DFT results

| compound | symmetry | system | functional | remark | result | experiment |
|---|---|---|---|---|---|---|
| Hf₃GeO₈ | No. 10 | neutral interstitial hydrogen (Hᵢ), 24-atom cell | HLE16 | - | calculated largest spacing between adjacent energy levels near the Fermi level 2.941 eV; calculated electronic gap between occupied and empty levels 0.000 eV | - |
| Fr₂LiYAt₆ | No. 139 | bromine substitutional on astatine (Br_At), 1 in 18 | HSE06 hybrid DFT | - | calculated largest spacing between adjacent energy levels near the Fermi level 3.484 eV; calculated electronic gap between occupied and empty levels 3.484 eV | - |
| wurtzite zinc(II) selenide | - | - | HSE06 hybrid DFT | - | calculated largest spacing between adjacent energy levels near the Fermi level 2.378 eV; calculated electronic gap between occupied and empty levels 2.378 eV | band gap 2.8 eV (wurtzite, 0 K, direct) |
| ordered InP₀.₅As₀.₅ | No. 8 | - | HSE06 hybrid DFT | - | calculated largest spacing between adjacent energy levels near the Fermi level 0.821 eV; calculated electronic gap between occupied and empty levels 0.821 eV | - |
| SnPtO₄ | - | neutral oxygen vacancy (V_O) (next to 1 Pt and 2 Sn) in a sheet, 36-atom cell | r2SCAN meta-GGA | - | calculated largest spacing between adjacent energy levels near the Fermi level 1.991 eV; calculated electronic gap between occupied and empty levels 1.991 eV | - |
| Cs₃RhF₆ | No. 148 | - | M05-2X | - | calculated largest spacing between adjacent energy levels near the Fermi level 9.063 eV; calculated electronic gap between occupied and empty levels 9.063 eV | - |
| HfSn4Se10 | P-3m1 | S substituting for Se (site 2 of 5), 2.5% S | SCAN+rVV10 | - | calculated largest spacing between adjacent energy levels near the Fermi level 0.846 eV; calculated electronic gap between occupied and empty levels 0.846 eV | - |
| Mg₂TiIn₃S₈ | No. 166 | - | HSEsol | doubtful | calculated largest spacing between adjacent energy levels near the Fermi level 1.704 eV | - |
| germanium(IV) selenide | No. 122 | - | HSE06 hybrid DFT | - | calculated largest spacing between adjacent energy levels near the Fermi level 2.576 eV; calculated electronic gap between occupied and empty levels 2.576 eV | GeSe2 (amorphous, glass): optical gap 2.24 eV (approximate) |
| orthorhombic copper zinc silicon selenide | - | cadmium substitutional on zinc (Cd_Zn), 25% Cd | r²SCAN+D4 | - | calculated largest spacing between adjacent energy levels near the Fermi level 0.937 eV; calculated electronic gap between occupied and empty levels 0.937 eV | undoped Cu2ZnSiSe4 (orthorhombic, wurtzite-derived, Pmn21): band gap 2.2 eV |
| ilmenite zinc tin trioxide | - | gold substitutional on zinc (Au_Zn), 1 in 8 | HSE06 hybrid DFT | doubtful | calculated largest spacing between adjacent energy levels near the Fermi level 1.773 eV | undoped ZnSnO3 (R-3): band gap 3.7 eV (powder, optical absorption) |
| silver aluminum disulfide | No. 33 | chlorine substitutional on sulfur (Cl_S) (site 2 of 2), 1 in 16 | optB88-vdW | - | calculated largest spacing between adjacent energy levels near the Fermi level 1.969 eV; calculated electronic gap between occupied and empty levels 0.000 eV | undoped AgAlS2 (chalcopyrite, I-42d): band gap 3.13 eV |
| Ti₅Pt₅Ge₃Si₂ | No. 44 | neutral platinum vacancy (V_Pt) (site 2 of 3), 30-atom cell | GGA-PBEsol | - | calculated largest spacing between adjacent energy levels near the Fermi level 0.563 eV; calculated electronic gap between occupied and empty levels 0.563 eV | - |
| Sc₂S₂BrI | No. 25 | selenium substitutional on bromine (Se_Br), 1 in 4 | B1WC | - | calculated largest spacing between adjacent energy levels near the Fermi level 1.386 eV; calculated electronic gap between occupied and empty levels 0.997 eV; cell spin magnetic moment 1 μ_B; largest on-site spin moment 0.484 μ_B | - |
| AuAlS₂ | No. 72 | - | r2SCAN meta-GGA | - | calculated largest spacing between adjacent energy levels near the Fermi level 1.649 eV; calculated electronic gap between occupied and empty levels 1.649 eV | - |
| HfSn₂Se₆ | - | 2D sheet | HSE06 hybrid DFT | - | calculated largest spacing between adjacent energy levels near the Fermi level 1.165 eV; calculated electronic gap between occupied and empty levels 1.165 eV | - |
| fergusonite yttrium orthoniobate | - | tin substitutional on niobium (Sn_Nb), 1 in 4 | HSE06 hybrid DFT | - | calculated largest spacing between adjacent energy levels near the Fermi level 4.372 eV; calculated electronic gap between occupied and empty levels 0.282 eV; cell spin magnetic moment 1 μ_B; largest on-site spin moment 0.356 μ_B | undoped YNbO4 (monoclinic fergusonite, C2/c): band gap 4.55 eV (powder, UV-vis diffuse reflectance) |
| Cd₈AlZn₁₅S₂₄ | No. 156 | - | HSE06 hybrid DFT | - | calculated largest spacing between adjacent energy levels near the Fermi level 2.419 eV; calculated electronic gap between occupied and empty levels 0.000 eV | - |
| La₂Cd₂PSbO₂ | No. 99 | - | r²SCANh | - | calculated largest spacing between adjacent energy levels near the Fermi level 1.643 eV; calculated electronic gap between occupied and empty levels 1.643 eV | - |
| CdSnO3 | P21/m | Sb substituting for Sn, 1 in 6 | HSE06 hybrid DFT | - | calculated largest spacing between adjacent energy levels near the Fermi level 2.060 eV; calculated electronic gap between occupied and empty levels 0.000 eV | undoped CdSnO3 (Pnma): band gap 3.0 eV (powder) |
| CaY₂Se₄ | No. 10 | antimony substitutional on selenium (Sb_Se) (4-fold site), 1 in 16 | DFT-LDA | doubtful: the moment doesn't fit the electron count, so bands are partly filled on this k-mesh | calculated largest spacing between adjacent energy levels near the Fermi level 0.220 eV; calculated electronic gap between occupied and empty levels 0.000 eV | - |
| Y₂CBr₂ | No. 166 | arsenic substitutional on carbon (As_C), 1 in 7 | HSE06+D3(BJ) | - | calculated largest spacing between adjacent energy levels near the Fermi level 1.486 eV; calculated electronic gap between occupied and empty levels 0.000 eV | - |
| chalcopyrite AgGaS2 | I-42d | Se substituting for Ag, 1 in 8 | GGA-PBEsol | - | calculated largest spacing between adjacent energy levels near the Fermi level 0.366 eV; calculated electronic gap between occupied and empty levels 0.000 eV | undoped AgGaS2 (I-42d): band gap 2.56 eV |
| silicon ditelluride | No. 15 | - | r²SCAN+D3(BJ) | - | calculated largest spacing between adjacent energy levels near the Fermi level 0.431 eV; calculated electronic gap between occupied and empty levels 0.431 eV | - |